Compound	Space group	Method	Remark	Bulk modulus B0 [GPa]	expt.
InCd2Ca	No. 225	PET-OMAD-S (machine-learned potential)	-	43	-
Cu3Co6Nb2Ta	No. 71	r²SCAN	-	233	-
BaSrMg2	P4/mmm	HSEsol	-	19	-
NbCoPdSi2	I-4m2	GGA-PBEsol	-	205	-
GaAl2Ag3Se6	No. 5	GGA-PBEsol	-	61	-
Au2Al2S2TeSe	P1	GGA-PBEsol	-	26	-
ZrNbMoP3	R3	GGA-PBEsol	-	188	-
Hg4Se2STe	Pm	Stillinger-Weber (force field)	-	52	-
HgCd3S3Te	No. 25	GGA-PBEsol	-	55	-
Re2WO8	No. 164	rVV10	-	40	-
Ag7Pd	No. 225	PET-OMAD-S (machine-learned potential)	-	124	-
Pb3As4	No. 215	GGA-PBEsol	-	28	-
NaICl	P1	HSE	-	11	-
Ta3B2	No. 127	GGA-PBEsol	-	278	-
Fe2Co2NiPt3	Fmmm	PET-OMat-S (machine-learned potential)	-	165	-
Nb2Mg2O7	No. 12	GGA-PBEsol	-	109	-
CoMnBaP2	No. 119	GGA-PBEsol	-	97	-
AlBiS3	No. 11	GGA-PBEsol	-	43	-
Sn2PbSiO8	Imm2	GGA-PBEsol	-	187	-
ZrSr4Ba2O8	No. 139	GGA-PBEsol	-	88	-
In2Ag2MgBa	No. 164	PET-MAD-S 1.6 (machine-learned potential)	-	46	-
Bi4Se4I3Cl	No. 8	rVV10	-	24	-
ScRbTe2	No. 194	GGA-PBEsol	-	32	-
CaSb2ZrO6	No. 146	GGA-PBEsol	-	33	-
V5Cu	Cmmm	GGA-PBEsol	-	192	-
Hg5S3Te2	No. 160	PET-OMAD-S (machine-learned potential)	-	47	-
ZnNiRuZr	No. 47	GGA-PBEsol	-	182	-
A15 IrMo3	-	PET-OMAD-S (machine-learned potential)	-	281	-
ZnCu2I4	No. 121	DFT-LDA	-	28	-
Nb2TiZrN2	No. 6	GGA-PBEsol	-	224	-
PbRbSbCl6	No. 149	PBEsol+D3	doubtful: it relaxed to a cell whose proportions differ from the given one's by over 8%	17	-
caesium azide	No. 166	GGA-PBEsol	-	14	CsN3 (I4/mcm): bulk modulus = 18 GPa (powder, 295 K, synchrotron XRD in a diamond anvil cell)